Computed values

Al2LaO6Sc in Imm2, orthorhombic / PET-OMat-S (machine-learned potential) / volume per atom 10.5 Å³ per atom
N5Nb3Ti2 in R-3m, rhombohedral, +1% biaxial strain in the (11-20) plane / MACE-MPA-0 (machine-learned potential) / volume per atom 10.5 Å³ per atom
rhombohedral GeSe in R3m, rhombohedral / rSCAN (remark: doubtful: it relaxed to a cell whose proportions differ from the given one's by over 8%) / volume per atom 23.8 Å³ per atom; vs lab value: GeSe (Pnma): volume 22.57 Å³/atom (diffraction)
Hf2O9Sr3Zr in P4/mmm, tetragonal / PBEsol / volume per atom 13.9 Å³ per atom
Mg3ZnO4 in P-43m, -1.5% biaxial strain in the (001) plane / PBE / volume per atom 12.1 Å³ per atom
InSb3Se2Te4 in R3m, rhombohedral / LDA / volume per atom 28.8 Å³ per atom
ordered Al0.5Ga1.5O3 in Cm, monoclinic / MACE-MPA-0+D3(BJ) (machine-learned potential) / volume per atom 10.5 Å³ per atom
YGaAl2O6 in R3, R3 order with 100% unlike pairs / MACE-MPA-0 (machine-learned potential) / volume per atom 10.3 Å³ per atom
GePb in P63mc, hexagonal, +0.75% biaxial strain in the (11-20) plane / LDA / volume per atom 29.5 Å³ per atom
NaNbO3 in R3m, rhombohedral, +0.75% biaxial strain in the (0001) plane / PBE+D3(BJ)-ATM+SOC / volume per atom 12.6 Å³ per atom; vs lab value: unstrained NaNbO3 (Pbcm): volume 11.92 Å³/atom (diffraction)
Ta2W2Mo3 in C2/m, -2.4% biaxial strain in the (001) plane / PET-OMat-S (machine-learned potential) / volume per atom 16.2 Å³ per atom
NiPtSi2Ti2 in Pmn21, orthorhombic, +1.5% biaxial strain in the (010) plane / SevenNet-l3i5 (machine-learned potential) / volume per atom 14.4 Å³ per atom
C3Ge2Si5 in I-4m2, tetragonal, +1.6% biaxial strain in the (001) plane / SevenNet-l3i5 (machine-learned potential) (remark: doubtful: it relaxed to a cell whose proportions differ from the given one's by over 8%) / volume per atom 14.5 Å³ per atom
WMoN2 in P63/mmc, +1.5% uniaxial strain along [0001] / PET-OMat-S (machine-learned potential) / volume per atom 10.2 Å³ per atom
Al3P2As in Imm2, -1.5% uniaxial strain along [001] / GFN1-xTB (tight binding) / volume per atom 21.3 Å³ per atom
Cl4MgSr in P4/mmm, tetragonal / PBE / volume per atom 25.3 Å³ per atom
Hf3SnZr4 in Pmm2, orthorhombic, +1.5% uniaxial strain along [001] / MACE-MPA-0 (machine-learned potential) / volume per atom 22.8 Å³ per atom
Hf4N3 in I4/mmm, tetragonal, -0.75% uniaxial strain along [001] / PBEsol / volume per atom 12.9 Å³ per atom
WMo3Te8 in P-6m2 / optB86b-vdW / volume per atom 25.3 Å³ per atom
Cu5O4Tl3 in Cm, monoclinic / PBEsol / volume per atom 16.8 Å³ per atom
ordered Hg0.5Zn0.5Te in R3m, rhombohedral, -1.2% biaxial strain in the (0001) plane / PBEsol / volume per atom 30.7 Å³ per atom
CrO3V in R3c, rhombohedral, +1% biaxial strain in the (0001) plane / PET-OMat-S (machine-learned potential) / volume per atom 10.6 Å³ per atom
AgFeO4Ta in P4322, tetragonal / PBE+U / volume per atom 13.2 Å³ per atom
ordered In0.5Ga0.5S in P-6m2, hexagonal / SevenNet-l3i5+D3(BJ) (machine-learned potential) / volume per atom 24.1 Å³ per atom